Computed values

| compound | space group | case | observed | functional | remark | result |
|---|---|---|---|---|---|---|
| rhombohedral SnSbAs₂ | #160 | - | - | r²SCAN+rVV10 | - | density of states within about 0.2 eV of the Fermi energy 0.459 states/eV per atom; mean Fermi speed 6.833 10⁵ m/s; stiffness matrix element C11 89.29 GPa; stiffness matrix element C12 40.59 GPa; stiffness matrix element C13 17.70 GPa; stiffness matrix element C33 36.65 GPa |
| monoclinic SnPt₂O₆ | #12 | +3% shear strain between [001] and [010] | - | HSE06+D3 | - | nearest-neighbor distance averaged over all atoms 2.016 Å; smallest first-neighbour distance of oxygen 2.009 Å; longest O bond length in the first coordination shell 2.098 Å |
| monoclinic ZrTi₃Co₂Ni₂Ge₄ | #6 | - | - | r²SCAN+rVV10 | - | density of states within about 0.4 eV of the Fermi energy 0.681 states/eV per atom |
| orthorhombic Mg₂SeTe | #31 | Pm order with 50% unlike pairs | - | MACE-MPA-0 (machine-learned potential) | - | mean atomic volume 30.5 Å³ per atom |
| orthorhombic Ni₃O₄ | #65 | +1.5% biaxial strain in the (001) plane | - | PET-OMAD-S (machine-learned potential) | - | mean atomic volume 9.4 Å³ per atom |
| cubic H₈As₂ClF | #216 | - | - | HSE06+BSE | - | Eb (lowest direct exciton) 0.852 eV; first bright exciton energy EX 5.331 eV; refractive index n at 589 nm with electron-hole interaction 1.953 |
| rhombohedral Co₂Pt₃ | #166 | - | - | PET-OMat-S (machine-learned potential) | without LO-TO splitting | highest Γ-point phonon frequency 264 cm⁻¹ |
| tetragonal YRu₄Si₆ | #121 | -4.5% uniaxial strain along [110] | - | DFT-r2SCAN | - | mean transverse normal strain 1.435 % |
| rhombohedral Cd₄Hg₃S₆Se | #160 | - | - | DFT-r2SCAN | - | orientationally averaged effective hole mass (harmonic average) 0.190 m₀ |
| Mg2CdY3Cu3 | Amm2 | -1.5% biaxial strain in the (001) plane | - | DFT-HSE06 | - | mean atomic volume 21.2 Å³ per atom |
| monoclinic Ti₂Cr₆C₄AsP₃ | #8 | on the lattice of Ti2V6C4AsP3 | - | DFT-HSE06 | - | density of states within about 0.4 eV of the Fermi energy 0.326 states/eV per atom; spin polarization around the Fermi energy -5.93 %; maximum spin magnetic moment on a single atom 2.551 Bohr magnetons |
| tetragonal Sc₄WMn₅ | #123 | - | - | rev-vdW-DF2 | - | density of states within about 0.2 eV of the Fermi energy 1.180 states/eV per atom; spin polarization around the Fermi energy -45.19 %; maximum spin magnetic moment on a single atom 1.999 Bohr magnetons |
| monoclinic CaNi₂Sb₂ | #12 | - | - | DFT-PBEsol | - | density of states within about 0.2 eV of the Fermi energy 0.473 states/eV per atom; ΔE (vs. I4/mmm phase) -17.40 meV/atom |
| tetragonal PtCu₃ | #129 | - | PtCu3 (Pm-3m): formation enthalpy -43.19 kJ/mol (powder, direct synthesis calorimetry) | DFT-r2SCAN | - | formation enthalpy -0.05 eV atom⁻¹ |
| triclinic zinc pyroarsenate | #2 | - | - | DFT-HSE06 | - | theoretical Eg^dir 4.364 eV; median photon energy of the optical transitions 11.61 eV |
| tetragonal LaMnTiGe₂ | #119 | - | - | DFT-r2SCAN | doubtful | stiffness matrix element C13 57.71 GPa; stiffness matrix element C33 139.1 GPa; stiffness matrix element C44 61.63 GPa; maximum spin magnetic moment on a single atom 3.688 Bohr magnetons; orbital moment of the most magnetic element 0.013 Bohr magnetons; Hill-averaged Poisson ratio 0.252 |
| orthorhombic lutetium trifluoride | #59 | - | - | DFT-HSE06 | doubtful | orientationally averaged effective hole mass (harmonic average) 1.713 m₀ |
| rhombohedral Co₂Pt₅Ge₃Si₅ | #160 | - | - | DFT-PBEsol | - | mean atomic volume 15.8 Å³ per atom |
| TiWRu3Co3 | P-4m2 | +1% biaxial strain in the (100) plane | - | DFT-r2SCAN | - | density of states within about 0.2 eV of the Fermi energy 1.038 states/eV per atom; E(ε) − E(0) 2.374 meV/atom; average of the two in-plane principal stresses (tension taken as positive) 3.017 GPa |
| monoclinic C₇H₈Cl₂O₄ | #5 | at 8 GPa | C7H8Cl2O4 (C2) at ambient pressure: volume 11.42 Å³/atom (100 K, diffraction) | r²SCAN+D3(BJ) | - | mean atomic volume 8.5 Å³ per atom |
| trigonal BiSb₂Te₃ | #164 | - | - | SCAN+rVV10 | - | mean atomic volume 32.3 Å³ per atom |
| triclinic FeTeCl₇ | #1 | - | volume 29.35 Å³/atom (diffraction) | rev-vdW-DF2 | - | mean atomic volume 27.7 Å³ per atom |
| rhombohedral zinc dichloride | #166 | - | - | optB88-vdW | - | stiffness matrix element C33 29.18 GPa; stiffness matrix element C44 4.29 GPa; Hill-averaged Poisson ratio 0.303 |
| trigonal Al₅InP₂As₄ | #156 | - | - | revTPSS | - | strong-absorption onset (α = 10 μm⁻¹) 2.742 eV; reflectance at 589 nm 31.24 %; index of refraction at 589 nm 3.532; 589 nm extinction coefficient 0.085; index of refraction at 193 nm 1.245; 193 nm extinction coefficient 2.677 |
| monoclinic In₂AlTeSe₂ | #8 | -3% biaxial strain in the (001) plane | - | r²SCAN+D3(BJ) | - | effective mass of electrons 0.39 m₀ |
| triclinic C₁₂H₁₂Br₄CuN₂ | #2 | at 2 GPa | C12H12Br4CuN2 (P-1) at ambient pressure: volume 12.62 Å³/atom (120 K, diffraction) | HSE06+D3(BJ) | - | mean atomic volume 10.9 Å³ per atom |
| trigonal Ga₃B₃As₄Sb₂ | #156 | on the lattice of Al3B3As4Sb2 | - | DFT-HSE06 | doubtful | theoretical E_gap 0.40 eV |
| trigonal ScInS₂ | #164 | - | - | SG4 | - | lowest zone-center optical phonon frequency (negative if imaginary) 35.53 cm⁻¹ |
| cubic Mo₂CoNiSi₂ | #216 | - | - | PET-OMat-S (machine-learned potential) | - | G_VRH 40.44 GPa; VRH Young's modulus 112.7 GPa; stiffness matrix element C11 232.2 GPa; stiffness matrix element C12 148.8 GPa; stiffness matrix element C44 39.61 GPa; Hill-averaged Poisson ratio 0.394 |
| tetragonal PtPd₂Al | #123 | - | - | PET-OMat-S (machine-learned potential) | without LO-TO splitting | highest Γ-point phonon frequency 226 cm⁻¹ |
| rhombohedral Tl₃WO₃F₃ | #146 | at 2 GPa | - | DFT-PBEsol | - | mean atomic volume 17.1 Å³ per atom |
| tetragonal NbCo₄Mo₅ | #123 | - | - | DFT-r2SCAN | - | magnetization M 0.89 μB per atom |